Cr2O3 in R-3c by HSEsol (remark: in its own antiferromagnetic order) => total magnetic moment per atom 0.00 μB/atom
chromium aluminum carbide MAX phase in P6_3/mmc by vdW-DF2 (remark: in its own antiferromagnetic order) => total magnetic moment per atom 0.00 μB/atom
calcite-type VBO3 in R-3c by revPBE+D3 => total magnetic moment per atom 0.40 μB/atom [measured: saturation moment per atom 0.362 μB (single crystal, static magnetisation)]
GdPd in Cmcm by r2SCAN+D4 => total magnetic moment per atom 3.71 μB/atom
Sc5Ga3 in P6_3/mcm by BLYP => total magnetic moment per atom 0.00 μB/atom
TiCoSn in F-43m by HSEsol => total magnetic moment per atom 0.15 μB/atom [measured: saturation moment per atom 0.119 μB (C1_b half-Heusler)]
cubic spinel cadmium chromite by BEEF-vdW (remark: in its own antiferromagnetic order) => total magnetic moment per atom 0.00 μB/atom
ytterbium phosphide (YbP) in Fm-3m by revPBE => total magnetic moment per atom 0.00 μB/atom
Rh2VSn in I4/mmm by r2SCAN+D3 (remark: in its own antiferromagnetic order) => total magnetic moment per atom 0.00 μB/atom
C15 YFe2 in Fd-3m by PBE0 => total magnetic moment per atom 1.28 μB/atom [measured: saturation moment per atom 0.967 μB (cubic, magnetization)]
tetragonal iron telluride by PBE0 (remark: in its own antiferromagnetic order) => total magnetic moment per atom 0.00 μB/atom
chromium(II) chloride (CrCl2) in Pnnm by optB86b-vdW (remark: in its own antiferromagnetic order) => total magnetic moment per atom 0.00 μB/atom
KEuPSe4 in P2_1/m by HSEsol => total magnetic moment per atom 1.00 μB/atom
Y-124 (Y-124) by vdW-DF2 => total magnetic moment per atom 0.00 μB/atom
VMoO5 in P4/n by DFT-LDA (remark: in its own antiferromagnetic order) => total magnetic moment per atom 0.00 μB/atom
α-MnS in Fm-3m by revPBE (remark: in its own antiferromagnetic order) => total magnetic moment per atom 0.00 μB/atom